Simulation summary

Formula; Space group; Theory; Mean atomic volume [Å³/atom]; measured
Cl5 Pb2 Rb1; P21/c; vdW-DF3-opt2; 27.7; -
spinel mercury chromium sulfide; -; revPBE; 20.2; -
cervantite (antimony tetroxide); -; r²SCANh; 12.9; volume 12.83 Å³/atom (diffraction)
pyrite-type MnTe2; Pa-3; optB86b-vdW; 23.2; volume 27.89 Å³/atom (diffraction)
gahnite (zinc aluminate); -; PBE0; 9.4; volume 9.44 Å³/atom (diffraction)
wolframite indium niobate; -; PBE+D3; 12.2; volume 11.96 Å³/atom (diffraction)
Pb3 Zr5; P63/mcm; DFT (PBEsol); 22.9; volume 23.04 Å³/atom (diffraction)
EuSe2; I4/mcm; BLYP; 28.2; -
hexagonal copper(II) selenide; -; MACE-MPA-0 (a learned potential that was trained on PBE), at its own relaxed structure and not DFT's; 20.6; volume 19.31 Å³/atom (diffraction)
β-uranium trioxide; P21; vdW-DF2; 16.6; UO3 (Pm-3m): volume 18.06 Å³/atom (diffraction)
Ce1 Rh3; Pm-3m; PET-OMat (a learned potential that was trained on PBE), at its own relaxed structure and not DFT's; 16.7; volume 16.28 Å³/atom (diffraction)
L12 LaPd3; -; r²SCAN+D3; 18.1; volume 18.98 Å³/atom (diffraction)